How well do first-principles methods describe gamma-Pb3V2O8?

Volume: measured: 16.27 Å³/atom (diffraction) | calculated: HSE06 14.62 Å³/atom; r2SCAN 14.52 Å³/atom; r²SCAN+rVV10 14.29 Å³/atom; r²SCAN+U 14.53 Å³/atom; PBE 15.06 Å³/atom